| formula | symmetry | case | functional | remark | volume [Å³/atom] | lab value |
|---|---|---|---|---|---|---|
| In2CS | P3m1, trigonal | biaxial ε_∥ = +1%, (0001) plane | DFT-PBEsol | - | 20.9 | - |
| cubic ZnTe | - | biaxial ε_∥ = +1.5%, (110) plane | PET-OMat-S (machine-learned potential) | - | 30.1 | unstrained ZnTe (F-43m): volume = 28.22 Å³/atom (diffraction) |
| Pb3Hg3S3TeSe2 | P31m | - | PET-OMAD-S (machine-learned potential) | - | 31.5 | - |
| Ga2TeSe | R3m, rhombohedral | - | PET-OMat-S+D3(BJ) (machine-learned potential) | - | 27.0 | - |
| Te | Pm-3m, cubic | at p = 4 GPa | AM05 | - | 29.5 | Te (P3121) at ambient pressure: volume = 33.99 Å³/atom (diffraction) |
| NaNbO3 | R3c | - | BLYP | - | 12.8 | volume = 11.93 Å³/atom (84 K, diffraction) |
| Ba2ZrTiO6 | Fm-3m, cubic | uniaxial strain ∥ [001]: -2.4% | rigid-ion Morse (force field) | - | 13.6 | - |
| CuGaW2O8 | P2 | -0.75% biaxial strain in the (100) plane | DFT-PBEsol | - | 10.6 | - |
| Ca2TiPbO6 | Amm2, orthorhombic | - | SevenNet-l3i5 (machine-learned potential) | - | 14.3 | - |
| Pd | Fm-3m, cubic | - | r2SCAN+rVV10 | - | 14.8 | volume = 14.71 Å³/atom (diffraction) |
| Pb2ZrTiO6 | P4mm, tetragonal | - | SCAN | - | 13.6 | - |
| graphite (C) | P63/mmc | -1.6% biaxial strain in the (0001) plane | GFN1-xTB (tight binding) | - | 8.3 | unstrained C (P63/mmc): volume = 8.82 Å³/atom (diffraction) |
| TiTaAl2 | Pmmm, orthorhombic | - | DFT-PBEsol | - | 16.0 | - |
| GeSiN2O | Cm | +1% uniaxial strain along [010] | DFT-PBE | - | 13.2 | - |
| MnP-type NiSi | Pnma, orthorhombic | - | PET-OMAD-S (machine-learned potential) | - | 11.8 | volume = 12.09 Å³/atom (diffraction) |
| ZrNbN2 | P-6, hexagonal | - | SevenNet-l3i5 (machine-learned potential) | - | 12.4 | - |
| KScCd2F8 | Cm, monoclinic | uniaxial strain ∥ [010]: +1.5% | DFT-PBE | - | 19.5 | - |
| Mg2ZnO3 | Immm, orthorhombic | biaxial ε_∥ = +4.5%, (001) plane | rigid-ion Morse (force field) | - | 10.0 | - |
| Mg2CdZnTe4 | P3m1, trigonal | 30% unlike-species pairs, P3m1 ordering | DFT-PBEsol | - | 32.2 | - |
| BaPbHfZrO6 | Pmmm, orthorhombic | - | SevenNet-l3i5 (machine-learned potential) | - | 14.9 | - |
| CdMnTe2 | P4/mmm, tetragonal | - | PET-OMat-S (machine-learned potential) | not the ground state | 26.9 | - |
| PtNiCuAl3 | P3m1 | - | EAM (force field) | - | 13.7 | - |
| ScGaO3 | R32, rhombohedral | biaxial ε_∥ = +1%, (0001) plane | DFT-PBE | - | 11.2 | - |
| CoNi7Ge4Si4 | Pm, monoclinic | biaxial ε_∥ = -1%, (010) plane | DFT-PBEsol | - | 12.3 | - |